Simulation summary

V$_{3}$GeC [#63], (130) surface; DFT (r2SCAN); work function φ: 4.53 eV
ThFeIr$_{2}$ [#123], (100) surface; DFT (r2SCAN); work function φ: 2.61 eV
V$_{2}$As$_{4}$O$_{15}$ [#4], (012) surface; DFT (r2SCAN) (remark: perhaps lowered by a distortion); E$_{surf}$: 0.50 J/m²
CuNiSe$_{2}$ [#2], (10-1) surface; DFT (r2SCAN); work function φ: 5.45 eV
Mg$_{3}$PdCu [#63], compare: mixture; DFT (PBEsol); GGA-PBEsol atomic volume: 16.69 Å³ per atom; E$_{f}$ (PBEsol): -0.316 eV per atom
La$_{2}$AuIn$_{3}$ [#25]; r²SCAN+rVV10; theoretical density: 8.45 g/cm^3; E$_{compound}$ − E$_{competing}$ phases: 29 meV atom⁻¹; cohesive energy: 4.11 eV per atom; density of states at the Fermi level: 0.63 per eV per atom
Y$_{2}$Co$_{2}$Si$_{2}$C [#12]; DFT (r2SCAN); K$_{0}$: 127 GPa
NbSeS [P-3m1]; rev-vdW-DF2; E$_{form}$: -1.00 eV per atom
BaB$_{2}$Se$_{6}$ [#64]; a fit to the RPA's screening (on r²SCAN's bands); range-separation parameter of the model dielectric function: 1.20 Å⁻¹
BiS2 [C2/m]; r²SCAN+D4; shear modulus: 19 GPa; elastic modulus: 49 GPa
Cd$_{2}$Sn$_{2}$As$_{3}$P [#5]; r²SCAN+rVV10; theoretical density: 5.47 g/cm^3; E$_{compound}$ − E$_{competing}$ phases: 2 meV atom⁻¹; cohesive energy: 2.96 eV per atom
GaSiTe [R-3m]; DFT (r2SCAN); volume per atom: 27.6 Å³ per atom
Y$_{3}$InO$_{6}$ [#1]; DD-r²SCANH with spin-orbit coupling; calculated electronic band gap: 5.92 eV; vs lab value: Y1.5In0.5O3 (alloy, Ia-3): band gap 4.7 eV (film, UV-vis transmission)
Sr7Cu16MnO24 [C2]; r²SCAN+U; volume per atom: 13.0 Å³ per atom
B1 ThC, no spin; DFT (r2SCAN); volume per atom: 19.3 Å³ per atom
La$_{4}$Mg$_{3}$In [#229]; DFT (r2SCAN); K$_{0}$: 38 GPa
Y$_{2}$Cu$_{2}$O$_{5}$ [#33]; r²SCAN+U; calculated E$_{g}$ (direct): 2.07 eV; calculated band-gap energy (incl. SOC): 2.06 eV
Ba$_{12}$La$_{8}$ZrTi$_{7}$Nb$_{8}$O$_{60}$ [#156]; DFT (r2SCAN); E$_{form}$: -3.39 eV per atom
hexagonal SrAl$_{2}$O$_{4}$ [#173], start: r²SCAN; GW (G₀W₀@r²SCAN); calculated electronic band gap: 7.19 eV; vs lab value: SrAl2O4 (P21): optical gap 6.5 eV (onset of fundamental absorption in VUV spectra)
V$_{4}$GaAlN$_{2}$ [#187], (10-11) surface; DFT (r2SCAN); E$_{surf}$: 1.92 J/m²
BaGeTeO$_{6}$ [#188], (10-13) surface; DFT (r2SCAN); E$_{surf}$: 0.98 J/m²
AuAl$_{7}$W$_{12}$O$_{48}$ [#1]; DFT (r2SCAN); K$_{0}$: 34 GPa
NdPd3Si2 [C2/m]; DFT (r2SCAN); theoretical density: 8.36 g/cm^3; E$_{compound}$ − E$_{competing}$ phases: 12 meV atom⁻¹; density of states at the Fermi level: 0.41 per eV per atom
alpha-Al$_{4}$SiC$_{4}$; DD-r²SCANH; offset of the lowest direct gap above the band gap computed with DD-r²SCANH: 0.72 eV
CaNi$_{47}$Cu$_{16}$ [#139]; DFT (r2SCAN); shear modulus: 79 GPa; elastic modulus: 210 GPa
Ca$_{4}$Ru$_{6}$O$_{19}$ [#197]; DFT (r2SCAN); volume per atom: 12.9 Å³ per atom
Pd$_{4}$AuIn [#12]; r²SCAN+rVV10; shear modulus: 49 GPa; elastic modulus: 134 GPa
Ca$_{5}$P$_{8}$ [#12]; DFT (r2SCAN); E$_{form}$: -1.08 eV per atom
InSe [#166]; r²SCAN+rVV10; theoretical density: 5.44 g/cm^3; E$_{compound}$ − E$_{competing}$ phases: -38 meV atom⁻¹; cohesive energy: 3.32 eV per atom; vs lab value: InSe (rhombohedral, R3m): density 5.53 g/cm³
Ni3In7 [Im-3m]; DFT (r2SCAN); theoretical density: 8.39 g/cm^3; E$_{compound}$ − E$_{competing}$ phases: -15 meV atom⁻¹; cohesive energy: 3.26 eV per atom; density of states at the Fermi level: 0.21 per eV per atom
Ba4HfO6 [R-3c]; r²SCANh; calculated electronic band gap: 4.28 eV
Bi$_{2}$Se$_{2}$S [#166]; hybrid DFT (HSE06); calculated electronic band gap: 0.87 eV